According to DFT-PBEsol, NaCuPS₄ (I4̄, tetragonal) has a density of 2.598 g/cm³, a mean distance to the nearest neighbour of 2.187 Å, a lattice constant a of 6.428 Å, a lattice constant c of 7.602 Å and a mean distance from the Na site to its 4 nearest neighbours of 2.747 Å.
At the DFT-PBEsol level, Nb3Fe2Ni (I4/mmm) shows a density of 8.886 g/cm³, a mean distance to the nearest neighbour of 2.607 Å, a lattice constant a of 4.267 Å, a lattice constant c of 18.44 Å and a mean distance from the Nb site to its 8 nearest neighbours of 2.630 Å.
According to DFT-r2SCAN, Mg₂CdSnSe₄ (C2, monoclinic) has a density of 5.371 g/cm³, a mean distance to the nearest neighbour of 2.779 Å, a lattice constant a of 8.007 Å, a lattice constant b of 16.05 Å, a lattice constant c of 6.986 Å and a β of the conventional cell of 124.9 °.
At the DFT-PBEsol level, Cr2AgN (Pmmn) (remark: not the ground state) shows a density of 8.022 g/cm³, a mean distance to the nearest neighbour of 2.136 Å, a lattice constant a of 2.895 Å, a lattice constant b of 3.852 Å, a lattice constant c of 8.384 Å and a mean distance from the Ag site to its 12 nearest neighbours of 2.835 Å.
At the DFT-PBEsol level, SrCuSeF (P4/nmm, tetragonal) shows a density of 5.862 g/cm³, a mean distance to the nearest neighbour of 2.477 Å, a lattice constant a of 4.022 Å, a lattice constant c of 8.728 Å and a mean distance from the Se site to its 4 nearest neighbours of 2.491 Å. In experiments on it, a = 4.063, c = 8.842 Å (diffraction).
At the DFT-r2SCAN level, NbPtAg₃Pd (C2/m, monoclinic) shows a density of 12.08 g/cm³, a mean distance to the nearest neighbour of 2.746 Å, a lattice constant a of 7.995 Å, a lattice constant b of 7.596 Å, a lattice constant c of 6.785 Å and a β of the conventional cell of 106.6 °.
At the DFT-r2SCAN level, Be₂GeSiBi₄ (I4̄, tetragonal) shows a density of 7.167 g/cm³, a mean distance to the nearest neighbour of 2.571 Å, a lattice constant a of 6.033 Å, a lattice constant c of 12.16 Å and a mean distance from the Bi site to its 4 nearest neighbours of 2.623 Å.
At the DFT-PBEsol level, Pb2CoPO6 (Fm-3m) shows a density of 9.212 g/cm³, a mean distance to the nearest neighbour of 1.955 Å, a lattice constant a of 7.564 Å and a mean distance from the Pb site to its 12 nearest neighbours of 2.679 Å.